* BrPZn2 (R-3m): DFT-r2SCAN calculated energy gap 0.00 eV
* L12 MnPt3, P = 6 GPa: DFT-r2SCAN electronic density of states near the Fermi level (within about 0.2 eV) 0.686 states/eV per atom, average Fermi velocity 4.880 10⁵ m/s, spin polarization around the Fermi energy 22.54 %, maximum spin magnetic moment on a single atom 4.013 μ_B [experiment: MnPt3 (Cu3Au type, Pm-3m) at ambient pressure: ordered moment 3.6 μB (for Mn, 77 K, neutron diffraction and magnetization)]
* tantalum dioxyfluoride (TaO2F) (P4/mmm): CHGNet 0.3.0 (machine-learned potential) atomic volume 15.6 Å³ per atom
* Ge2Sb2SeTe4 (Cm), biaxially strained by -1.5% in the (010) plane: MACE-MPA-0 (machine-learned potential) elastic strain energy 2.330 meV per atom, ⟨σ∥⟩ (tension positive) -0.329 GPa
* Au2LaSi2 (I4/mmm), biaxially strained by -0.5% in the (001) plane: DFT-PBEsol electronic density of states near the Fermi level (within about 0.2 eV) 0.265 states/eV per atom, elastic strain energy 0.490 meV per atom, ⟨σ∥⟩ (tension positive) -0.835 GPa
* tantalum carbide (TaC) (P3m1): DFT-PBE atomic volume 14.1 Å³ per atom [experiment: TaC (Fm-3m): volume 11.04 Å³/atom (diffraction)]
* LiS2Sc (P-6m2): GW (G0W0 from PBE) calculated minimum direct band gap 2.538 eV
* O2PbSn (P4/nmm): rev-vdW-DF2 atomic volume 19.3 Å³ per atom